Calculated properties

## SnSi3C4 in P-43m, at 4 GPa
HSE06@PBE results
calculated band-gap energy: 2.55 eV

## Ba3Ga3Si2VO14 in P321
PBEsol results
remark: doubtful
m_e*: 1.63 m0

## MgS in Fm-3m, on the lattice of MgSe
r2SCAN results
Poisson's ratio (Hill): 0.178
polycrystalline P-wave velocity: 6.105 km s⁻¹
transverse acoustic velocity v_T in polycrystalline form: 3.819 km s⁻¹
Debye temperature (elastic): 458.4 K

## BIn2N3 in P63mc, No. 186
LDA results
m_h* (harmonic average over directions): 0.236 m0

## ZnSiO3 (zinc metasilicate) in C2/m, No. 12
rigid-ion Morse (force field) results
remark: doubtful: it relaxed to a cell whose proportions differ from the given one's by over 8%; without LO-TO splitting
highest phonon wavenumber at q = 0 (without LO–TO splitting): 967 cm⁻¹

## wurtzite beryllium telluride
AM05 results
wavenumber of the lowest-lying optical phonon at the Brillouin zone centre (negative if imaginary): 65.47 cm⁻¹

## ordered Zr0.5Ti0.5GeSe4 in Immm, No. 71
SCAN results
density of states within about 0.4 eV of the Fermi energy: 0.377 states/eV per atom

## ordered PtGa1.75Al0.25 in Amm2, No. 38
WC results
average volume per atom: 17.5 Å³/atom

## orthorhombic bismuth chromite
PBE+U results
largest local magnetic moment (spin contribution): 2.910 μ_B
observed: BiCrO3 (monoclinic distorted perovskite, C2/c): ordered moment = 2.55 μB (powder, for Cr, neutron diffraction)

## MnNiO4Si in Pnma, No. 62
PBE+U results
formation energy from the elements: -2.33 eV per atom

## wurtzite gallium arsenide
GFN1-xTB (tight binding) results
elastic stiffness coefficient c44: 22.57 GPa
Poisson's ratio (Hill): 0.274
H_V (empirical estimate): 4.365 GPa
polycrystalline P-wave velocity: 4.316 km s⁻¹
transverse acoustic velocity v_T in polycrystalline form: 2.407 km s⁻¹
Debye temperature (elastic): 276.4 K
observed: GaAs (F-43m): Poisson's ratio = 0.24, Knoop hardness = 750 kgf/mm², or 7.35 GPa (50 g load), longitudinal speed of sound = 5.09 km/s (298 K), transverse speed of sound = 3.35 km/s (300 K); GaAs (zinc blende, F-43m): Debye temperature = 360 K (calorimetric)

## CN2NbW2 in Cm, No. 8, biaxially strained by +1.5% in the (001) plane, cell otherwise fixed
PBE results
density of states within about 0.2 eV of the Fermi energy: 0.314 states/eV per atom

## CdFHO in P63mc, No. 186
PBE results
static k value: 7.2

## Ni4Re in I4/m, No. 87
SevenNet-0 (machine-learned potential) results
formation energy from the elements: -0.06 eV per atom

## A-type lutetium oxide in P-3m1, No. 164, (0001) plane strained biaxially by +0.75%
PBEsol results
remark: without LO-TO splitting
highest phonon wavenumber at q = 0 (without LO–TO splitting): 522 cm⁻¹
observed: unstrained Lu2O3 (Ia-3): highest zone-centre phonon = 612 cm⁻¹ (Raman)

## HgInPt in P3m1, No. 156
PBEsol results
average volume per atom: 21.6 Å³/atom